TiNbMo2N4 in Cm, no. 8 (external pressure of 3 GPa) was studied in PBE, where its atomic volume equals 10.2 A^3/atom. Within PET-OMat-S+D3(BJ) (machine-learned potential), K2NiCl4 in P4/mmm, no. 123 is found to have an atomic volume of 27.8 A^3/atom. Si7Ge4Sn3 in Cm, no. 8 (ε_biax = +1.2% in the (010) plane) was studied in PET-OMat-S (machine-learned potential), where its atomic volume equals 24.7 A^3/atom. Within PBE+D3, SnSi4C5 in I-4, no. 82 (external pressure of 12 GPa) is found to have an atomic volume of 10.8 A^3/atom. zircon-type YAsO4 was studied in r2SCAN, where its atomic volume equals 13.2 A^3/atom. Measurements on YAsO4 (I41/amd) find a volume of 12.40 Å³/atom (diffraction). HgZnGaSb2 in P2/m, no. 10 (external pressure of 2 GPa) was studied in MACE-MPA-0 (machine-learned potential), where its atomic volume equals 25.7 A^3/atom. ScBiFe2O6 in R3 was studied in PET-OMat-S (machine-learned potential), where its atomic volume equals 12.1 A^3/atom. Within r2SCAN, Ni3Sn2Sb2 in C2/m, no. 12 is found to have an atomic volume of 18.1 A^3/atom. Within LDA, 21R-SiC (ε_biax = +1% in the (11-20) plane) is found to have an atomic volume of 10.4 A^3/atom. As measured, unstrained SiC (P3m1) has a volume of 10.34 Å³/atom (diffraction). Within MACE-MPA-0 (machine-learned potential), MgCo2O4 in Fd-3m, no. 227 (relaxed from I41/amd) is found to have an atomic volume of 10.0 A^3/atom. Within SevenNet-l3i5 (machine-learned potential), CsErSe4 in P4/nbm, no. 125 (under uniaxial strain of +0.8% in the [001] direction) (remark: not the ground state) is found to have an atomic volume of 30.3 A^3/atom. Within PBE, HfZr2TiSe8 in I-42m, no. 121 is found to have an atomic volume of 23.9 A^3/atom. Fe3CoPt4 in C2/m, no. 12 (under uniaxial strain of -0.5% in the [001] direction) was studied in PET-OMat-S (machine-learned potential), where its atomic volume equals 13.8 A^3/atom. Within PBE, Ga2Al3BP6 in P3m1, no. 156 is found to have an atomic volume of 19.4 A^3/atom. CdMnSe2 in R-3m (+1.5% uniaxial strain along [0001]) was studied in MACE-MPA-0 (machine-learned potential), where its atomic volume equals 22.3 A^3/atom. Within PBEsol, Sc5GaN6 in P4/mmm, no. 123 (ε_biax = +1% in the (001) plane) is found to have an atomic volume of 11.1 A^3/atom. VAl5 in R-3c, no. 167 (ε_biax = -1% in the (0001) plane) was studied in PET-MAD-S 1.6 (machine-learned potential), where its atomic volume equals 14.7 A^3/atom. Within PBE, Li3Ge in Fm-3m, no. 225 is found to have an atomic volume of 15.2 A^3/atom. CuAu-ordered InGaSb2 in P-4m2, no. 115 was studied in LDA, where its atomic volume equals 30.3 A^3/atom. Pd3Ni5Si8 in Pm, no. 6 (ε_biax = +3% in the (010) plane) was studied in MACE-MPA-0 (machine-learned potential), where its atomic volume equals 13.3 A^3/atom. Sr2BiTaO6 in Amm2, no. 38 (external pressure of 1.5 GPa) was studied in PET-MAD-S 1.6 (machine-learned potential), where its atomic volume equals 16.0 A^3/atom. antiperovskite MgCo3C in Pm-3m was studied in PET-OMat-S (machine-learned potential), where its atomic volume equals 10.7 A^3/atom. Within SCAN, Tl2SiF6 in Fm-3m, no. 225 is found to have an atomic volume of 16.8 A^3/atom. Within GFN1-xTB (tight binding), RuCoNi2Si8 in Cmmm (+2.25% biaxial strain in the (001) plane) is found to have an atomic volume of 15.0 A^3/atom. Within LDA, Cu3Zn2Al5 in Cm, no. 8 (under uniaxial strain of -2.4% in the [001] direction) is found to have an atomic volume of 13.9 A^3/atom. L1₁-ordered PtCu (ε_biax = +1% in the (0001) plane) was studied in EAM (force field), where its atomic volume equals 12.9 A^3/atom. Within r2SCAN, B2 RhAl in Pm-3m (at 7.5 GPa) is found to have an atomic volume of 12.9 A^3/atom. Within PBEsol, SiGe in P3m1, no. 156 is found to have an atomic volume of 21.3 A^3/atom. Within PET-OMAD-S (machine-learned potential), Tl3Br2I in P-6m2, no. 187 is found to have an atomic volume of 36.9 A^3/atom. In3AuP4 in Pmmm, no. 47 was studied in PBEsol, where its atomic volume equals 20.3 A^3/atom. Within PBE, PtAl3 in C2/m, no. 12 is found to have an atomic volume of 15.6 A^3/atom. CoPd in R-3m, no. 166 was studied in PW91, where its atomic volume equals 13.4 A^3/atom.